Calculated properties

ZrS3 (zirconium trisulfide) [Cmcm, no. 63]
functional: MN12-SX
theoretical lowest direct bandgap: 2.020 eV
lab value: ZrS3 (ZrSe3 type, P21/m): smallest direct gap = 2.57 eV (single crystal, E perpendicular to b, optical absorption)

Sb4 Te3 [R-3m, no. 166], under uniaxial strain of -1.2% in the [0001] direction
functional: rev-vdW-DF2
strain-induced change in total energy: 0.502 meV atom⁻¹
σ_uniaxial (tensile > 0): -0.409 GPa

Cu2CdSnSe4 (copper cadmium tin selenide) [C2, no. 5]
functional: HSE06
theoretical Eg: 0.6 eV
lab value: Cu2CdSnSe4 (I-42m): band gap = 0.96 eV

Fe1 Mo2 Pt9 [P4/mmm, no. 123]
functional: r2SCAN+rVV10
net spin moment: 0.7 Bohr magnetons per atom

Fe5 Mn1 Pt2 [I4/mmm, no. 139]
functional: PBEsol
near-Fermi-level density of states (DOS, window half-width ≈ 0.2 eV): 1.166 states/eV per atom
spin polarisation near the Fermi level: -31.53 %
highest spin magnetic moment among all atomic sites: 2.953 μ_B
magnetocrystalline anisotropy energy (MAE, easy axis positive): 0.647 meV atom⁻¹
E_MCA/V (easy axis positive): 8.243 MJ/m³
mL (most magnetic element): 0.093 μ_B

Na5InF8 [C2/m]
functional: HSE06
heat of formation: -2.8 eV/atom

rock-salt mercuric selenide
functional: r2SCAN
near-Fermi-level density of states (DOS, window half-width ≈ 0.2 eV): 0.513 states/eV per atom
mean magnitude of the group velocity on the Fermi surface: 5.973 10⁵ m/s

TiNi6Pb [P4/mmm]
functional: HSE06
lowest zone-centre optic mode frequency (negative when imaginary): 96.79 cm-1

SrC4O4 (strontium squarate) [I41/amd, no. 141]
functional: HSE06
theoretical lowest direct bandgap: 5.646 eV

LaHgSbS [R-3m], -3.6% biaxial strain in the (0001) plane, other dimensions held
functional: PET-OMat-S+D3(BJ) (machine-learned potential)
strain-induced change in total energy: 34.68 meV atom⁻¹
⟨σ∥⟩ (tension positive): -5.952 GPa

Bi1 Cs1 K1 La1 S4 [P2/m, no. 10]
functional: r2SCAN
theoretical Eg: 2.4 eV

Ge3 Hf4 Mo1 [I4/mcm, no. 140]
functional: PBEsol
stiffness matrix element C33: 285.7 GPa
stiffness matrix element C44: 45.95 GPa
Poisson's ratio (Hill): 0.300
longitudinal sound velocity vl (polycrystalline): 4.624 km s⁻¹
isotropic aggregate VS: 2.470 km s⁻¹
Debye characteristic temperature from elastic data: 316.3 K

inverse Heusler Mn2CuSi
functional: PBEsol
remark: doubtful
heat of formation: -0.1 eV/atom

SnO2 [I4/m]
functional: HSE06
theoretical Eg: 3.6 eV
lab value: SnO2 (rutile, P42/mnm): band gap = 3.8 eV (powder, UV-vis-NIR diffuse reflectance)

Ni1 O3 Zr1 [R-3, no. 148], with the lattice vectors of NiTiO3
functional: WC
theoretical Eg: 0.9 eV

Sn1 Te8 V1 W2 [P3m1, no. 156]
functional: r2SCAN+rVV10
remark: doubtful
volume per atom: 28 Å³/atom

Zn2Hg2SSe3 [R3m]
functional: r2SCAN+rVV10
volume per atom: 25 Å³/atom

Cd4 Pb1 S3 Se2 [R3m, no. 160]
functional: PET-OMAD-S (machine-learned potential)
remark: without LO-TO splitting
maximum zone-center phonon frequency (no LO-TO splitting): 276 cm-1

Ag3 As1 Cd2 O6 [C2/m, no. 12]
functional: HSE06
heat of formation: -0.8 eV/atom

Ga2 O2 Sc1 Y5 [Amm2, no. 38], shear strain of +1.5% between the [010] and [100] directions
functional: GAM
theoretical Eg: 0.0 eV

tetragonal YC2 [I4/mmm], +1% uniaxial strain along [110]
functional: PET-OMat-S (machine-learned potential)
volume per atom: 14 Å³/atom
lab value: unstrained YC2 (I4/mmm): volume = 13.95 Å³/atom (diffraction)

K2 Nb1 O6 Ta1 [Cm, no. 8]
functional: r2SCAN+D3(BJ)-ATM
CBM effective mass: 0.62 mₑ

Mn4 Pt1 Rh1 [F-43m, no. 216]
functional: PBEsol+SOC
remark: not the ground state
net spin moment: 0.8 Bohr magnetons per atom

Ge1 O6 Ta1 Y1 [P312, no. 149], -3% biaxial strain parallel to (0001)
functional: r2SCAN
harmonic mean of the directional hole effective masses: 1.983 mₑ
median optical excitation energy: 9.836 eV
strain-induced change in total energy: 26.26 meV atom⁻¹
⟨σ∥⟩ (tension positive): -11.47 GPa